DFT results

With r2SCAN, we obtain for the (110) tetragonal SnSSe surface (I41md) (7.9 Å thick) (remark: doubtful: it includes the strain energy of another functional's geometry) a surface energy of 0.32 J/m². With LDA, we obtain for orthorhombic InGa2Al2P5 (Imm2) a calculated smallest direct gap of 1.375 eV. Calculations on the (100) tetragonal Be2Cd3S4Te surface (I-4m2) (5.8 Å thick) with PBEsol yield a work function of 4.15 eV. Calculations on the (010) face of hexagonal PbTe (lead(II) telluride) (P63/mmc) (3.9 Å thick) with r2SCAN yield a surface energy of 0.44 J/m². Calculations on the (0001) epsilon-indium sulphide surface (5.9 Å thick) with PBE+D3(BJ) yield a calculated smallest direct gap of 1.406 eV. In the lab, bulk In2S3 (β, I41/amd) shows a smallest direct gap of 2.0 eV (300 K, optical). Calculations on the (11-20) trigonal CdHgSe2 surface (P3m1) (8.8 Å thick) with HSE06 yield a calculated band gap of 1.82 eV. With PBEsol, we obtain for hexagonal WMo2N3 (P-6m2) a volume of 10.0 Å³ per atom. With PBEsol, we obtain for a substitutional carbon impurity at the nitrogen site (C(N)) (site 3 of 6) in trigonal Y4InAlN6 (P3m1) (5.56% C substitution) a lattice constant a of 3.364 Å, a lattice constant c of 16.01 Å, a mean distance from the doped site to its 6 nearest neighbours of 2.360 Å and a change in volume per atom of 0.605 %. Calculations on the (110) face of cubic MnTe (manganese(II) telluride) (Fm-3m) (5.9 Å thick) with PBEsol (remark: not the ground state) yield a magnetic moment of 2.15 μB per atom. With optB88-vdW, we obtain for the (11-20) rhombohedral Ga5PAs4 surface (R3m) (7.9 Å thick) a calculated smallest direct gap of 1.346 eV. When bulk Ga5PAs4 (alloy, F-43m) is measured, the band gap is 1.62 eV (300 K). Calculations on the (001) orthorhombic TaW2 surface (Fmmm) (13.5 Å thick) with PBEsol yield a mean distance to the nearest neighbour of 2.713 Å, a distance between the film's outermost nuclei of 11.17 Å and a shortest distance between two atoms of 2.700 Å. Calculations on CaCdF4 (R-3m) with PBEsol yield a lattice constant a of 3.822 Å and a lattice constant c of 18.81 Å. With PBEsol, we obtain for CsCl-type GdCd (Pm-3m) a lattice constant a of 3.712 Å, a density of 8.755 g/cm³, a mean distance to the nearest neighbour of 3.215 Å and a shortest distance between two atoms of 3.215 Å. When it is measured, a = 3.748 Å (CsCl type, 298 K). Calculations on the (10-10) R8 germanium surface (H-capped slab of thickness 3.6 Å) with PBE yield a surface energy relative to the bulk and H2 molecules of 0.236 J/m². Calculations on trigonal In3AlN4 (P3m1) with WC yield a calculated widest gap near the Fermi level of 0.245 eV and a calculated gap between filled and empty levels of 0.245 eV. With optB88-vdW, we obtain for a sheet of HfNCl (Pmmn) (1 layer) a cleavage energy of 0.29 J/m². Calculations on a neutral vacant nickel site (Va(Ni)) in hexagonal Ni2AsSb (P-6m2) (pure-element reservoirs, 32-atom supercell) with PET-OMat-S (machine-learned potential) yield a formation energy of 0.57 eV. With r²SCAN+D3(BJ), we obtain for an atomically thin sheet of monoclinic Hf4ZrSe10 (C2/m) (2 ML) a cleavage energy of 0.35 J/m². Calculations on an atomically thin sheet of orthorhombic WMoO6 (Pmc21) (1 monolayer) with LAK (remark: doubtful) yield an ionization energy of 9.11 eV. With PBE0@PBE, we obtain for the (11-20) face of rhombohedral NaYF4 (sodium yttrium fluoride) (R-3m) (7.9 Å thick) a calculated smallest direct gap of 9.047 eV. Calculations on the (010) monoclinic CdSbS2Br surface (C2/m) (7.8 Å thick) with MACE-MPA-0+D3(BJ) (machine-learned potential) yield a surface energy of 0.46 J/m². With HSEsol, we obtain for the (100) face of orthorhombic HfTiO4 (hafnium titanate) (Pmn21) (7.8 Å thick) a calculated smallest direct gap of 5.496 eV. Calculations on hexagonal NaAg2 (P6/mmm) with PBEsol yield a density of states within about 0.4 eV of the Fermi level of 0.267 states/eV per atom. Calculations on Al12SbP3As8 (Cm) with PET-MAD-S 1.6 (machine-learned potential) yield a formation energy of -0.60 eV per atom.